Simulation summary

crystal; space group; case; method; remark; calculated bandgap energy [eV]; experiment
(001) monoclinic hafnia surface; P21/c, monoclinic; 5.2 Å film; PBEsol; doubtful: the cells may differ in a second way, such as a distortion that only some of them made, so their differences needn't come from the stated change; 4.29; bulk HfO2 (monoclinic, P21/c): band gap = 5.7 eV
(100) yttrium niobate surface; P21, monoclinic; 10.2 Å film; HSE06+D3(BJ)-ATM; -; 4.17; bulk YNbO4 (monoclinic fergusonite, C2/c): band gap = 4.55 eV (powder, UV-vis diffuse reflectance)
antimony sulfide; C2/m, monoclinic; 2D slab, 1 layer; LDA; -; 1.28; bulk Sb2S3 (antimonite, Pnma): band gap = 1.7 eV
(110) CsCl-type cesium iodide surface; Pm-3m, cubic; 6.6 Å film; PBE; -; 3.41; CsI (Pm-3m): band gap = 6.0 eV (approximate, undoped)
(11-20) InGaSb2 surface; P3m1, trigonal; 6.7 Å film; PBE; -; 0.53; bulk Ga0.5In0.5Sb (alloy, F-43m): band gap = 0.43 eV
(010) indium monotelluride surface; C2/m, monoclinic; 8.9 Å film; HSE06; -; 1.05; bulk InTe (tetragonal TlSe-type, I4/mcm): band gap = 0.4 eV (77 K, scanning tunnelling spectroscopy)
TlAlPAs; P3m1, trigonal; -; HSE06; -; 0.40; -
(110) B11 TiAg surface; -; 8.1 Å film; LDA; -; 0.00; -
fergusonite lanthanum niobate; -; -; r²SCAN; -; 4.32; optical gap = 4.35 eV (from a fit that allows for excitons, at an unstated temperature, by diffuse reflectance, on a powder)
AlN; F-43m; -; PBE; -; 3.31; band gap = 5.34 eV (zinc blende, indirect)
γ′-Fe3PdN; -; -; PBE; -; 0.00; -
(010) InAl3AsBi3 surface; Cm, monoclinic; 8.9 Å film; r2SCAN+rVV10; -; 0.81; -
(001) fcc cobalt surface; -; 3.5 Å film; PBEsol; -; 0.00; bulk Co (A1, Fm-3m): band gap = 0 eV (metallic, no gap)
(010) ScGaAl2N4 surface; Cm, monoclinic; 6.5 Å film; PBE; -; 2.31; -
(110) K4PtNiH4 surface; P4/mmm, tetragonal; 11.4 Å film; HSEsol; doubtful: the step to a band edge, which was taken from another method's bands, may not hold here; 0.94; -
(110) fluorite strontium fluoride surface; -; 12.0 Å film; HSE06@PBE; -; 7.53; -
(11-20) BeCdHgSe3 surface; P3m1, trigonal; 8.1 Å film; HSE06; -; 2.20; -
Sn2Pt2S7Se; Cm; sheet, 2 layers; LAK; -; 1.72; -
(110) rutile germania surface; -; 15.7 Å film; revPBE+D3(BJ); -; 1.50; bulk GeO2 (rutile, P42/mnm): optical gap = 5.35 eV (direct-allowed transition)
In8Te2Se5S; Pm, monoclinic; -; PBEsol+D3(BJ); -; 0.21; -
PtSSe; -; 2D slab; HSE06@PBE; -; 2.12; -
hawleyite (cadmium sulphide); -; (110) slab, 6.2 Å film; PBEsol; -; 1.75; bulk CdS (sphalerite, F-43m): band gap = 2.4 eV
gallium arsenide; -; (110)-oriented film, about 10 Å thick, with Sb for the outermost As; r²SCAN; -; 0.61; -
MgCdS2; P4/mmm, tetragonal; -; LDA; -; 0.00; -